At the HSE level, Pr10H6Se15 (space group P6_3/m, #176) (remark: 4f levels left out) shows a calculated least direct gap of 1.27 eV.
At the r2SCAN+U level, beryllium tungstate (space group P3_121, #152) shows a calculated least direct gap of 5.43 eV.
At the HSE level, Mg2ScO5B (space group Pbam, #55) shows a calculated least direct gap of 6.61 eV.
At the HSE level, petzite (AuAg3Te2) shows a calculated least direct gap of 0.59 eV. When it is measured, the band gap is 0.58 eV (cubic petzite, powder, 300 K, UV-Vis-NIR diffuse reflectance).
According to HSE, Sn2OF2 (space group C2/m, #12) has a calculated least direct gap of 3.28 eV and a calculated band gap with spin-orbit coupling of 3.11 eV.
According to r²SCAN, ZnMg2N2 (space group Ibam, #72) has a calculated least direct gap of 2.24 eV.
At the r2SCAN+rVV10 level, VAgCs2S4 (space group Fddd, #70) shows a calculated least direct gap of 1.53 eV.
At the HSE level, BeSi5As2 (space group P-4m2, #115) shows a calculated least direct gap of 1.29 eV and a calculated band gap with spin-orbit coupling of 1.14 eV.
At the HSE level, GaScS3 (space group Pnma, #62) shows a calculated least direct gap of 3.13 eV and a calculated band gap with spin-orbit coupling of 3.02 eV.
According to HSEsol, Ga4As2O9 (space group P2/m, #10) has a calculated least direct gap of 4.24 eV, a calculated band gap with spin-orbit coupling of 4.24 eV, a density of 5.36 g/cm³ and an energy above competing phases of 41 meV/atom.
According to HSE, PbSi2O5 (space group Pnna) has a calculated least direct gap of 5.60 eV and a density of 4.91 g/cm³.
According to HSE, AcSr4AsSe4 (space group P4/nmm, #129) has a calculated least direct gap of 0.69 eV and a calculated band gap with spin-orbit coupling of 0.49 eV.